Calculated properties

Calculations on Ca4AsBiO in I4mm with HSE06@PBE yield a calculated band gap of 2.0 eV.
Calculations on Ge$_{2}$Si$_{3}$Sn in P3m1, #156 ((0001) in-plane biaxial strain of +1%) with GW (G₀W₀@PBE) yield a calculated band gap of 0.5 eV.
With vdW-DF-cx, we obtain for cesium titanium trichloride (CsTiCl$_{3}$) in P6$_{3}$/mmc, #194 (-1.5% (0001) biaxial strain, out-of-plane dimension fixed) an average DOS within approximately ±0.2 eV of the Fermi level of 0.537 states/eV per atom and a spin polarization ratio near the Fermi energy of 87.95 %.
With GGA-PBEsol, we obtain for ordered CdSe$_{0.5}$Te$_{0.5}$ in P3m1, #156 an energy relative to the P-3m1 phase of -99.22 meV per atom.
With r²SCAN, we obtain for face-centered cubic platinum a compression modulus of 273 GPa. As measured, it has a bulk modulus of 278.3 GPa (fcc).
Calculations on theta-Ni2Si in P63/mmc (at 10 GPa) with GFN1-xTB (tight binding) yield a cell volume per atom of 11 Å³/atom. Experiment gives Ni2Si (P63/mmc) at ambient pressure a volume of 10.51 Å³/atom (diffraction).
With GGA-PBEsol, we obtain for niobium (Nb) in Fm-3m, #225 a cell volume per atom of 18 Å³/atom. Experiment gives Nb (Im-3m) a volume of 17.98 Å³/atom (diffraction).
With mBJ, we obtain for Ba3Ti2PbO9 in Amm2 (at 8 GPa) an average electron effective mass of 0.45 m_e.